| formula | space group | case | functional | remark | result | expt. |
|---|---|---|---|---|---|---|
| Ru3Ga | P63/mmc | - | MACE-MPA-0 (machine-learned potential) | - | volume 14.1 Å³ per atom | - |
| Si2GeSn | P3m1 | Pb substituting for Sn, 1 in 9 | PBE | - | density of states within about 0.4 eV of the Fermi level 0.098 states/eV per atom | - |
| trigonal Al₃PAsSb | #156 | - | rSCAN | doubtful: it includes the strain energy of another functional's geometry | energy of formation -0.50 eV per atom | - |
| rhombohedral ordered Ge₁.₅Si₁.₅N₄ | #166 | neutral Vac_Si (6-fold site), 28-atom cell | mBJ | - | theoretical widest gap near the Fermi level 0.868 eV; theoretical gap between filled and empty levels 0.000 eV | - |
| trigonal Ga₂AlN₃ | #156 | O_N (next to 4 Ga), under +4.5% of biaxial strain in the (0001) plane ({111} on the underlying cubic axes), 1 in 12 | optB88-vdW | doubtful: it includes the strain energy of another functional's geometry | substitution energy -0.78 eV | - |
| 1T-PtSSe | - | - | PBE+D3(BJ) | doubtful | density of states within about 0.2 eV of the Fermi level 0.162 states/eV per atom | - |
| cubic ordered GaAs₀.₇₅P₀.₂₅ | #215 | - | PBE | - | theoretical widest gap near the Fermi level 0.481 eV; theoretical gap between filled and empty levels 0.481 eV | GaAs0.75P0.25 (alloy, F-43m): band gap = 1.72 eV (film, photoluminescence) |
| tetragonal Ba₂TiRuO₆ | #123 | - | HSE03 | - | largest spin moment on one atom 1.222 μB | - |